DFT results

Ba₂SrHfTi₂O₉ (Cmmm) / MACE-MPA-0 (machine-learned potential) / formation energy -3.33 eV per atom
Ni$_{2}$CoLa$_{3}$ (Pnma, #62) / PBE / net magnetic moment 0.00 μB per atom
ordered Ba$_{0.5}$Ca$_{0.5}$HfO$_{3}$ (Pm, #6) / MACE-MPA-0 (machine-learned potential) (remark: doubtful) / volume 14.5 Å³ per atom
InAlAsBi (Pmm2, #25), +3.6% [010]/[001] shear strain / PBEsol / calculated band gap 0.00 eV
Nb$_{2}$TaP$_{3}$ (Cm, #8), Cm configuration, 50% heteroatomic pairs / PBE (remark: doubtful: it includes the strain energy of another functional's geometry) / energy relative to the Cm order with 25% unlike pairs -0.251 meV/atom
MoP (P-6m2), -3% biaxial strain in the (0001) plane, other dimensions held / PBEsol / mean distance to the nearest neighbour 2.398 Å / shortest distance from Mo to its first shell of neighbours 2.398 Å / longest distance from Mo to its first shell of neighbours 2.398 Å
ordered In$_{0.2}$Al$_{0.8}$N (R$\bar{3}$m, #166) / PBEsol / shear modulus (Hill average) 178.2 GPa / Young's modulus (Hill average) 429.2 GPa / elastic constant C11 514.6 GPa / elastic constant C12 127.9 GPa / elastic constant C13 76.66 GPa
LuCuBiI (P3m1) / mBJ (remark: doubtful: the gap is so narrow that the bands may be inverted) / mean electron effective mass 0.16 electron masses
Ir$_{6}$ScBaSi$_{4}$ (P6/mmm, #191), under an applied pressure of 3 GPa / LDA (remark: doubtful) / density of states within about 0.4 eV of the Fermi level 0.333 states/eV per atom
Co₂Ag₂In₃Al₃ (#6) / PET-OMat-S (machine-learned potential) / shear modulus (Hill average) 37.73 GPa / Young's modulus (Hill average) 98.55 GPa
Sn3S2Se4 (R3), at 1.5 GPa / GW (G0W0@PBE) / calculated band gap 0.84 eV
CoNbSi (P$\bar{6}$2m, #189), +3.38% [0001]/[1$\bar{1}$00] shear strain / PBEsol / density of states within about 0.2 eV of the Fermi level 0.848 states/eV per atom / energy relative to the unstrained cell 7.128 meV/atom / shear stress 5.168 GPa
Al$_{4}$NiPt$_{3}$ (R3, #146), (0001) in-plane biaxial strain of -2.4% / MACE-MPA-0 (machine-learned potential) / volume 13.9 Å³ per atom
α-B$_{6}$O, -1.5% [0001] uniaxial strain / PBEsol (remark: doubtful) / hole mass (harmonic mean over directions) 0.526 m_e
ordered Sn$_{0.75}$Si$_{0.25}$SSe (P$\bar{3}$m1, #164) / r2SCAN+D3(BJ) / volume 23.3 Å³ per atom
MoPC (Pmm2, #25) / PBE / calculated band gap 0.00 eV
Ni$_{6}$VNb (C2/m, #12) / vdW-DF-C09 / formation energy -0.29 eV per atom
ZnIrTh (P$\bar{6}$2m, #189) / r²SCAN / density 13.26 g/cm³ / mean distance to the nearest neighbour 2.794 Å / lattice constant a 7.298 Å / lattice constant c 3.988 Å / mean distance from the Zn site to its 12 nearest neighbours 3.047 Å
AlFeIn$_{2}$O$_{6}$ (C2/m, #12) / PBEsol / volume 10.2 Å³ per atom
GaNaSeTe (R3m, #160) / PBE+D3(BJ) / formation energy -0.10 eV per atom
TiGe (F-43m), on the lattice of SnGe / PET-OMat-S (machine-learned potential) (remark: without LO-TO splitting) / highest zone-center phonon frequency 179 cm⁻¹
NiCoSi$_{4}$ (C2/m, #12), (010) in-plane biaxial strain of -1.5% / PBE / density of states within about 0.4 eV of the Fermi level 0.192 states/eV per atom / energy relative to the unstrained cell 5.968 meV/atom / mean in-plane stress, positive in tension -5.042 GPa
InTe (P$\bar{6}$m2, #187), with the lattice vectors of InSe / PBE+D3(BJ) (remark: doubtful: the gap is so narrow that the bands may be crossed or inverted) / calculated smallest direct gap 1.060 eV [measured: unstrained InTe (I4/mcm): band gap 0.22 eV (polycrystal, optical absorption)]
Zr$_{2}$LaNaO$_{6}$ (P4/mmm, #123) / PBE+U (remark: doubtful) / hole mass (harmonic mean over directions) 1.721 m_e
rhombohedral GeSe / PBE / elastic constant C33 35.09 GPa / elastic constant C44 27.47 GPa / Poisson's ratio (Hill average) 0.222 / longitudinal speed of sound in a polycrystal 3.614 km/s / transverse speed of sound in a polycrystal 2.161 km/s / elastic Debye temperature 247.5 K
Co$_{4}$SiO$_{7}$ (P6$_{3}$, #173) / r²SCAN / net magnetic moment 0.83 μB per atom
Sn$_{2}$CGe (P3m1, #156) / SevenNet-0 (machine-learned potential) (remark: doubtful: it relaxed to a cell whose proportions differ from the given one's by over 8%) / formation energy 0.63 eV per atom
Zr2Ti2Si3Ge (Pm), +2.4% biaxial strain in the (100) plane, other dimensions held / PBE / density of states within about 0.2 eV of the Fermi level 0.405 states/eV per atom / energy relative to the unstrained cell 17.95 meV/atom / mean in-plane stress, positive in tension 6.881 GPa
Zn$_{2}$La (P6/mmm, #191) / r²SCAN / volume 22.8 Å³ per atom [measured: Zn2La (Imma): volume 23.00 Å³/atom (diffraction)]
CrNa$_{4}$KO$_{4}$ (Pmn2$_{1}$, #31) / PBE+U / lattice constant a 8.494 Å / lattice constant b 6.022 Å / lattice constant c 6.017 Å
B-Ta2O5 (C2/c), at 6 GPa / r²SCAN / longest distance from Ta to its first shell of neighbours 2.136 Å / change in volume -4.233 %
Pb$_{2}$Si$_{3}$C$_{5}$ (R3m, #160) / PET-OMAD-S (machine-learned potential) / lowest optical phonon at the zone centre (negative if imaginary) 43.09 cm⁻¹